Formula, experiment, Theory, Band gap with spin-orbit coupling in r2SCAN [eV]
CdGeP2 chalcopyrite, band gap = 1.8 eV, r2SCAN with spin-orbit coupling, 1.25